Calculated properties

According to PBEsol, Cr3Rh4 [I4/mmm] (+1.5% biaxial strain in the (001) plane) has a theoretical band gap of 0.00 eV.

According to PET-OMAD-S (machine-learned potential), SrAg2GeS2Se2 [P1] (P1 order with 50% unlike pairs) has an energy relative to the C2 order of 2.401 meV/atom.

According to HSE06, Pb2Mg2CsAs3 [Pmmm] (remark: doubtful: it includes the strain energy of another functional's geometry) has a formation energy of -0.33 eV/atom.

According to r²SCAN, TlBa2PCl2 [P-6m2] (ε_[1-100] = -0.75%, uniaxial) has an energy relative to the unstrained cell of 0.226 meV/atom and a uniaxial stress, positive in tension of -0.229 GPa.

At the PET-OMat-S (machine-learned potential) level, CaGaSn4 [Immm] shows a formation energy of -0.24 eV/atom.

At the PBEsol level, Cs3H2F [P-3m1] shows a volume of 29.0 Å³/atom.

According to HSE06, Ti2Mg2SrO7 [P1] has an energy relative to the Imm2 order of 33.55 meV/atom.

At the r2SCAN+SOC level, Pb2SnRh6Ti3 [Immm] shows a density of states within about 0.4 eV of the Fermi level of 0.543 states/eV per atom.

At the PET-OMat-S (machine-learned potential) level, Ga6Co5V [Immm] shows a volume of 12.4 Å³/atom.

At the LDA level, TiBa3O5 [P-43m] shows an electron effective mass of 0.43 m_e.

According to PBEsol, IrMgKCl6 [P312] has a hole mass (harmonic mean over directions) of 3.020 m_e, a shear modulus (Hill average) of 9.46 GPa, a Young's modulus (Hill average) of 24.57 GPa, an elastic constant C11 of 44.56 GPa and an elastic constant C12 of 17.96 GPa.

At the r²SCAN level, YAl2GaN4 [Cmmm] shows a theoretical band gap of 2.63 eV.

According to PBEsol, WV4 [I4/m] (on the lattice of WCr4) has a density of states within about 0.2 eV of the Fermi level of 1.200 states/eV per atom.

At the r2SCAN+rVV10 level, YRh2GeP [I4mm] shows a density of states within about 0.2 eV of the Fermi level of 0.531 states/eV per atom.

At the vdW-DF-C09 level, BiLaSrBaO6 [Cm] (remark: doubtful: it includes the strain energy of another functional's geometry) shows a formation energy of -2.60 eV/atom.

According to HSE06, yttrium sulfide [P-3m1] has a bulk modulus of 72 GPa.

According to HSE06, Ge7Si2C [R3m] (at 12 GPa) has a theoretical band gap of 0.00 eV.

According to r²SCAN, HfCSi2O8 [P3] has a hole mass (harmonic mean over directions) of 2.518 m_e.

At the r²SCAN level, NbSc2SbO8 [Cmmm] shows a volume of 11.9 Å³/atom.

According to LDA, lead manganese tungstate [C2/m] (120° spiral magnetic order) has a magnetic moment of 0.00 μB/atom.

At the r²SCAN level, ordered Mg0.5Zn0.5Se [R3m] (+2.4% biaxial strain parallel to (10-10)) shows an electron effective mass of 0.16 m_e.

According to PET-OMat-S (machine-learned potential), HfTi3CN3 [P4/mmm] (ε_[110] = +3%, uniaxial) has a volume of 10.5 Å³/atom.

According to r²SCAN, FeRuMg2O6 [R3] (R3 configuration, 23% heteroatomic pairs) (remark: doubtful) has a volume of 10.4 Å³/atom.

According to MACE-MPA-0 (machine-learned potential), LiO4Cl [P42/nmc] has a volume of 15.6 Å³/atom. Experimentally, LiO4Cl (Pnma) has a volume of 11.91 Å³/atom (173 K, diffraction).

At the PET-OMat-S+D3(BJ) (machine-learned potential) level, ordered Cd0.5Zn0.5Se0.5Te0.5 [R3m] shows a volume of 28.5 Å³/atom.

At the PBEsol level, Ir7Ni3 [C2/m] shows a volume of 13.1 Å³/atom.

According to r²SCAN, NiIrMnV [Pmmm] (remark: doubtful) has a formation energy of -0.40 eV/atom.

According to PBEsol, Mg2AuInS4 [I-42m] (+3% biaxial strain in the (001) plane) has an electron effective mass of 0.16 m_e.

At the r2SCAN+D3(BJ) level, C6H15N3O7 [P21] (at 2 gigapascals) shows a volume of 7.6 Å³/atom. Measurements on C6H15N3O7 (P21) at ambient pressure find a volume of 8.63 Å³/atom (98 K, diffraction).

According to optB86b-vdW+SOC, Mn2ScCaGe2 [P-3m1] has a magnetic moment of 1.10 μB/atom.

According to rev-vdW-DF2, NbGeC2 [P3m1] (-1% biaxial strain parallel to (0001)) has a density of states within about 0.4 eV of the Fermi level of 0.336 states/eV per atom.

According to r²SCAN, ordered Na0.5Li0.5In0.5Ga0.5S2 [C2] (remark: doubtful) has a hole mass (harmonic mean over directions) of 7.277 m_e.